Calculations on Ge2As2S2Te3 in Cm (on the lattice of Ge2Sb2S2Te3) with r²SCAN yield a calculated minimum vertical band gap of 0.418 eV.

With HSE, we obtain for Hg3Bi2 in P-3m1, no. 164 a calculated band gap of 0.00 eV.

Calculations on CsKCr4O9 in C2/m, no. 12 with PBE+U yield a lattice constant a of 19.41 angstrom, a unit-cell edge length b of 3.865 angstrom, a cell parameter along the c axis of 11.79 angstrom and a ∠(a, c) of the conventional cell of 105.2 degrees.

Calculations on WMoTe4 in P-3m1, no. 164 (+0.75% biaxial strain in the (0001) plane) with DFT-LDA yield a calculated band gap of 0.65 eV.

Calculations on NbTa in Pm-3m with GGA-PBE yield an elastic stiffness coefficient c44 of 46.60 GPa, a VRH Poisson's ratio of 0.376, a longitudinal sound velocity vl (polycrystalline) of 4.462 km s⁻¹, a polycrystalline transverse sound velocity of 1.987 km s⁻¹ and a ΘD (elastic) of 253.6 K. Experiment gives NbTa (alloy, Im-3m) a Debye temperature of 260 K (calorimetric, low-temperature specific heat).

With revPBE, we obtain for MoFe2Al in Fm-3m, no. 225 (remark: not the ground state) a net spin moment of 0.21 μB per atom.

With PBE+U, we obtain for GdLa3AsP7 in Cc, no. 9 a heat of formation of -1.08 eV atom⁻¹.

Calculations on WMoO6 in P4mm, no. 99 with rSCAN (remark: doubtful) yield an effective mass of electrons of 0.24 m₀.

Calculations on AuAl in Fd-3m with revPBE yield a volume per atom of 18.0 Å³ per atom.

With DFT-LDA, we obtain for CuPt-ordered GaAlAs2 (+3% uniaxial strain along [1-100]) an E_strained − E_unstrained of 7.110 meV/atom and a longitudinal stress in uniaxial tension (+) or compression (−) of 3.421 GPa.

With r²SCAN, we obtain for BiGaTe2H2 in Pmm2, no. 25 (remark: doubtful: it includes the strain energy of another functional's geometry) a heat of formation of 0.21 eV atom⁻¹.

Calculations on SnGeSi12 in R3m (-0.75% biaxial strain in the (0001) plane) with GFN1-xTB (tight binding) yield a volume per atom of 22.5 Å³ per atom.